Experiment gives PbSbO2I (alloy, I4/mmm) a band gap of 2.48 eV (UV/Vis diffuse reflectance). Within LDA, PbSbO2I [Cmcm] is found to have a theoretical band gap of 1.67 eV.

Within PBEsol, K$_2$YbCl$_4$ [I4/mmm] (remark: without LO-TO splitting) is found to have a highest zone-center phonon frequency of 268 cm⁻¹.

Experimentally, TiNiO3 (R-3) has an ordered moment of 2.3 μB (for Ni, neutron diffraction). Within PBEsol, ilmenite TiNiO$_3$ [R$\bar{3}$] (remark: not the ground state) is found to have a largest spin moment on one atom of 1.506 μB.

Ca$_2$BiSb$_2$ [Immm] (+1.2% biaxial strain in the (100) plane) was studied in rMS-RPBEl, where its theoretical band gap equals 0.00 eV.

Within optB86b-vdW, In$_2$Ga$_5$N$_4$As$_3$ [Cm] is found to have a density of states within about 0.4 eV of the Fermi level of 0.079 states/eV per atom.

Ta$_3$Nb$_5$Au$_2$ [Amm2] was studied in LDA, where its density of states within about 0.4 eV of the Fermi level equals 0.964 states/eV per atom.

Within PBEsol, Mg3SnO [Pm-3m] (on the lattice of Mg3GeO) is found to have a lowest optical phonon at the zone centre (negative if imaginary) of 185.6 cm⁻¹.

CsCaP [P4/nmm] (at 8 GPa) was studied in r2SCAN+D3(BJ)-ATM+SOC, where its volume equals 27.9 Å³ per atom.

Within r2SCAN, MgHg$_2$S$_3$ [Cc] is found to have a density of 5.818 g/cm³, a mean distance to the nearest neighbour of 2.488 Å, a lattice constant a of 7.139 Å, a lattice constant b of 12.37 Å, a lattice constant c of 7.162 Å and a β of the conventional cell of 109.6 °.

Within LDA, ZnSnCl$_6$ [R$\bar{3}$] is found to have a formation energy of -1.13 eV per atom.

In$_3$AlP$_2$As$_2$ [P3m1] (-4.5% uniaxial strain along [1-100]) was studied in PBEsol, where its lowest optical phonon at the zone centre (negative if imaginary) equals 33.58 cm⁻¹.

Experimentally, PS (C2/c) has a volume of 23.57 Å³/atom (diffraction). PS [C2/c] was studied in rVV10, where its volume equals 23.4 Å³ per atom.